Task: estimate the MACE-MPA-0+D3(BJ) (machine-learned potential) result for monoclinic In2Ga2NAs3 (Pm, No. 6).
Answer: bulk modulus 66 GPa

Q: What does DFT-PBE give for monoclinic WCrP4 (Cm, No. 8)?
A: The volume is 13.9 Å³/atom.

Task: estimate the DFT-PBEsol result for rhombohedral Mo2CoNiSi2 (R-3m, No. 166) (+1.5% [11-20] uniaxial strain).
Answer: volume 14.3 Å³/atom

Task: estimate the PBE+D3(BJ) result for trigonal Ti2ReMoS8 (P3m1, No. 156) (applied [11-20]–[1-100] shear of +4.5%).
Answer: net magnetic moment 0.02 μB/atom

Task: estimate the AM05 result for orthorhombic WTiS4 (Imma, No. 74) (remark: doubtful: the average over energy may be far from the value at the Fermi level itself, and can even change the other way).
Answer: density of states within about 0.4 eV of the Fermi level 0.500 states/eV per atom

Task: estimate the DFT-PBE result for 4H-ZnS (P63mc) (+3% biaxial strain in the (0001) plane, other dimensions held).
Answer: hole mass (harmonic mean over directions) 0.387 m_e, energy relative to the unstrained cell 16.89 meV/atom and mean in-plane stress, positive in tension 4.403 GPa
Measurements on unstrained ZnS (phase not stated) find a hole mass of 0.58 m_e.

Q: What does GW (G₀W₀@PBE) give for monoclinic HfTiCl8 (P2, No. 3)?
A: The calculated smallest direct gap is 5.033 eV.

Q: What does DFT-PBEsol give for tetragonal LaB12Pb (P4/mmm, No. 123) ((001) biaxial strain, ε = -2%)?
A: The density of states within about 0.4 eV of the Fermi level is 0.088 states/eV per atom, the energy relative to the unstrained cell is 12.86 meV/atom and the mean in-plane stress, positive in tension is -10.24 GPa.

Q: What does DFT-PBEsol give for orthorhombic In2TeS (Ima2, No. 46)?
A: The volume is 27.6 Å³/atom.

Q: What does DFT (LDA) give for tetragonal PbCd4S4Se (I-4m2, No. 119) (+3% biaxial (100) strain at constant perpendicular cell length)?
A: The calculated band gap is 0.89 eV.

Task: estimate the DFT-PBE result for Ga2AlAs3 (Imm2) (+1.6% uniaxial strain along [010], other dimensions held).
Answer: mean electron effective mass 0.04 m_e

Task: estimate the HSE06@PBE result for cubic AlGe2TaO6 (Fm-3m, No. 225).
Answer: calculated band gap 3.20 eV

Q: What does PET-OMat-S (machine-learned potential) give for trigonal MgZn3O4 (P3m1, No. 156) ((11-20) biaxial strain, ε = +1.2%)?
A: The lowest optical phonon at the zone centre (negative if imaginary) is 73.68 cm⁻¹.

Q: What does DFT (LDA) give for fcc Cu (remark: doubtful)?
A: The shear modulus (Hill average) is 65.66 GPa, the Young's modulus (Hill average) is 177.4 GPa, the elastic constant C11 is 243.2 GPa, the elastic constant C12 is 175.8 GPa, the elastic constant C44 is 102.4 GPa and the Poisson's ratio (Hill average) is 0.351.
Measurements on it find a shear modulus of 46 GPa (99.90% pure), a Young's modulus of 117 GPa (bulk material), a C11 of 170 GPa (fcc), a C12 of 122.5 GPa (fcc, single crystal, listed beside 0 K calculations), a C44 of 75.42 GPa (295 K, reviewed average of published adiabatic measurements) and a Poisson's ratio of 0.343 (rolled).

Task: estimate the vdW-DF-C09 result for orthorhombic Fe3Co4PtPd4 (Pmm2, No. 25).
Answer: calculated band gap 0.00 eV

Task: estimate the DFT-PBEsol result for hexagonal Co6PtNi (P-6m2, No. 187).
Answer: lattice constant a 5.031 Å, lattice constant c 4.031 Å, density 11.42 g/cm³ and mean distance to the nearest neighbour 2.447 Å